crystal	space group	system	observed	theory	result
Th3Al2Si3H	P-62m	-	-	r²SCAN	resistivity at 300 K 42.4 μΩ cm
CsNaTl2Cl6	R3	-	-	r2SCAN+rVV10	theoretical band gap 2.34 eV
rhombohedral Sr3PbO4	R3m, No. 160	-	-	r²SCAN	density 6.35 g/cm³; energy above competing phases 12 meV/atom; cohesive energy 4.98 eV/atom
orthorhombic RuRhSb2	Pmc2_1, No. 26	-	-	r²SCAN	net moment 0.00 μB per atom
orthorhombic gallium oxide chloride (GaOCl)	Pca2_1, No. 29	-	-	G0W0@r2SCAN	least direct gap by G0W0 from r2SCAN 6.04 eV; excess of the least direct gap over the band gap by G0W0 from r2SCAN 0.00 eV
orthorhombic AlSiP	Imm2, No. 44	-	-	HSE06	electronic permittivity 9.00; lowest optical vibration at Γ 142 cm⁻¹; highest vibration at Γ, with the longitudinal shift 515 cm⁻¹
monoclinic Na11Si6As5Te22	C2, No. 5	-	-	r2SCAN+rVV10	net moment 0.00 μB per atom
rhombohedral TlAsS2	R-3, No. 148	-	-	r2SCAN+rVV10	energy of formation -0.28 eV per atom
cubic In2SiF6	Fm-3m, No. 225	-	-	HSE06	volume 17.8 Å³ per atom
GeAsSe	Cmc21	-	-	HSE06	theoretical least direct gap 1.65 eV
monoclinic Li3Pt3H4	P2/m, No. 10	-	-	r²SCAN	theoretical band gap 0.00 eV
rock-salt CaS	Fm-3m	-	volume 23.03 Å³/atom (diffraction)	r²SCAN	volume 23.1 Å³ per atom
orthorhombic BaCa7Br8F8	Pmm2, No. 25	-	-	vdW-DF3-opt2	energy of formation -3.15 eV per atom
rhombohedral TbNiAl4Ge2	R-3m, No. 166	element: Ni	-	r²SCAN	mean screening shift of Ni 2p3/2 0.20 eV
cubic LiMgCdIn	F-43m, No. 216	-	-	r²SCAN	theoretical band gap 0.00 eV
Ra2Pb(BO3)2	C2/m	temperature: 300, carriers: holes, doping: 19	-	r2SCAN's bands with HSE06's correction to the gap (with spin-orbit coupling)	theoretical band gap with spin-orbit coupling 3.72 eV